[SCAN+rVV10] Pb5HgTe6 [C2/m]: volume per atom = 32.7 A^3/atom
[PBEsol] FeAl [Pm-3m]: density of electronic states g(E) within roughly 0.2 eV on either side of the Fermi level = 1.099 states/eV per atom, average vF = 3.122 10⁵ m/s, DOS spin polarization near EF = -72.91 %, max. atomic spin moment ms = 0.757 μB; vs experiment: ordered moment = 0 μB (for Fe)
[RS-DDH] SrLi2GeS2Se2 [C2], ε_biax = +1% in the (001) plane: theoretical band gap = 3.02 eV
[r²SCAN+D3(BJ)] BiSbO3 [Pna21] (remark: doubtful: it includes the strain energy of another functional's geometry): ΔE_mix vs. Pccn Bi2O3 and Pccn Sb2O3 = -14.37 meV per atom
[r2SCAN] AgRhS2 [P-3m1], using the NaRhS2 cell parameters: theoretical minimum direct energy gap = 0.672 eV
[mBEEF] antiperovskite Mn4N, at 3 GPa: net magnetic moment μ = 2.80 μ_B/atom; vs experiment: Mn4N (Pm-3m) at ambient pressure: saturation moment per atom = 0.22 μB
[ωB97X] chalcopyrite ZnSnN2 [I-42d], at 7.5 GPa: theoretical minimum direct energy gap = 6.143 eV
[HSE06] V2Cu2C [R-3m]: density of electronic states g(E) within roughly 0.2 eV on either side of the Fermi level = 0.539 states/eV per atom, elastic stiffness coefficient c11 = 204.9 GPa, elastic stiffness coefficient c12 = 179.6 GPa, elastic stiffness coefficient c13 = 124.7 GPa, elastic stiffness coefficient c33 = 213.6 GPa, elastic stiffness coefficient c44 = 45.46 GPa
[r²SCAN+D3(BJ)-ATM] Cs2WO2F4 [C2/m]: volume per atom = 18.8 A^3/atom
[PET-OMat-S (machine-learned potential)] BaAgP [I41md]: volume per atom = 26.6 A^3/atom; vs experiment: BaAgP (P63/mmc): volume = 25.76 Å³/atom (diffraction)
[r2SCAN] Sr2YAgS4 [P2/m]: orientationally averaged effective hole mass (harmonic average) = 0.626 m₀
[HSE12] Pt3Rh [Pm-3m], using the Mn3Rh cell parameters: theoretical band gap = 0.00 eV